Q: What does DFT-PBEsol give for ordered ZnSe0.25S0.75 (P-43m) (P = 5 GPa)?
A: The total (electronic + ionic) dielectric constant is 8.7.

Task: estimate the DFT-PBE result for NbRb3O8 (I-42m) (in the K3NbO8 lattice) (remark: doubtful).
Answer: directionally averaged hole effective mass (harmonic mean) 3.609 mₑ

Q: What does PBE+D3(BJ) give for TiPt3S6Se2 (P3m1) (+1.2% biaxial strain in the (0001) plane)?
A: The lattice parameter a is 3.623 Å, the lattice constant c is 19.67 Å, the theoretical density is 7.303 g cm⁻³, the average nearest-neighbor distance is 2.437 Å, the shortest Se nearest-neighbour distance is 2.479 Å and the d_max from Se to its first coordination shell is 2.485 Å.

Task: estimate the rigid-ion Morse (force field) result for strontium titanium oxide (P4mm).
Answer: ΔE relative to Pm-3m 0.00 meV atom⁻¹

Q: What does DFT-PBEsol give for AlCuRh (P3m1) (P = 9 GPa)?
A: The lowest zone-center optical phonon frequency (negative if imaginary) is 112.1 cm^-1.

Q: What does HSE06@PBE give for ZnInGaTe4 (C2) (+1.5% biaxial strain in the (001) plane)?
A: The calculated Eg^dir is 1.485 eV.

Q: What does DFT-PBEsol give for ordered K0.5Li0.5TaO3 (Cmmm)?
A: The E_form is -2.70 eV per atom.

Experiment gives RuSi (P213) a band gap of 0.26 eV (electrical transport).
Q: What does HSEsol give for FeSi-type RuSi (P213) (remark: doubtful: the step to a band edge, which was taken from another method's bands, may not hold here)?
A: The calculated E_gap is 0.63 eV.

Task: estimate the DFT (LDA) result for wurtzite ZnS (P63mc) (+2.4% uniaxial strain along [11-20], other dimensions held).
Answer: lowest zone-center optical phonon frequency (negative if imaginary) 64.85 cm^-1

Q: What does GW (G0W0 from PBE) give for Al2GaSb3 (P3m1) (-2.4% strain applied along the [0001] axis)?
A: The calculated E_gap is 0.58 eV.

Q: What does DFT (r2SCAN) give for La2TiBiO6 (R3) (remark: doubtful: it includes the strain energy of another functional's geometry)?
A: The E_form is -2.94 eV per atom.

Task: estimate the DFT-PBE result for Ga3Al2N5 (I-4m2) (+0.5% uniaxial strain along [001]).
Answer: mean transverse normal strain -0.170 %

Q: What does DFT (LDA) give for Ta2NbGe2Si4 (C2)?
A: The DOS within ~0.2 eV of EF is 0.368 states/eV per atom.

Q: What does DFT-PBEsol give for ScInO3 (R3c)?
A: The conduction-band effective mass is 0.39 mₑ.

Task: estimate the MACE-MPA-0 (machine-learned potential) result for Li3TaSe2Te2 (F-43m).
Answer: B0 15 GPa

Q: What does PET-OMat-S (machine-learned potential) give for ordered Hf0.75Zr0.25O2 (P-4m2) (under biaxial strain of +1.5% in the (100) plane, other dimensions fixed)?
A: The E(ε) − E(0) is 5.539 meV atom⁻¹ and the mean in-plane stress (negative in compression) is 5.014 GPa.